Simulation summary

Pb2OF2 in C2/m, at the lattice parameters of Sn2OF2 by HSE06@PBE => computed bandgap energy 3.57 eV
GaAlBP3 in P3m1 by PBEsol0 => computed bandgap energy 2.16 eV
BaSr2Ti3O9 in P4/mmm, ε_biax = -1.6% in the (001) plane by GLLB-SC => computed bandgap energy 3.85 eV
ordered Ga0.5Al0.5Sb in P3m1, -4.5% biaxial (11-20) strain at constant perpendicular cell length by HSE06@PBE => computed bandgap energy 0.63 eV
ordered HgTe0.25Se0.75 in P-43m, ε_biax = +1% in the (001) plane by DFT (PBE) => computed bandgap energy 0.00 eV
trigonal Ge2Sb2Te5, -1% strain applied along the [1-100] axis by PBE0@PBE => computed bandgap energy 0.97 eV [experiment: unstrained Ge2Sb2Te5 (hexagonal, P-3m1): optical gap = 0.5 eV]
Zr3Ge3N8 in R3, +2% biaxial (0001) strain at constant perpendicular cell length by HSE06@PBE => computed bandgap energy 3.06 eV
KAg3Li4S4 in P-43m by HSE06@PBE => computed bandgap energy 1.99 eV
4H-SiC in P63mc, at 4 GPa by r2SCAN meta-GGA => computed bandgap energy 2.61 eV [experiment: SiC (4H polytype, P63mc) at ambient pressure: band gap = 3.26 eV]
CsGeCl3 in Pm-3m, at the lattice parameters of CsGeBr3 by GW (G0W0@LDA) => computed bandgap energy 2.63 eV
Ca4PtO6 in R-3c by DFT (PBEsol) => computed bandgap energy 2.39 eV
ordered Na0.75Li0.25S in P3m1, +2% biaxial (0001) strain at constant perpendicular cell length by PBEsol+D3(BJ) => computed bandgap energy 1.20 eV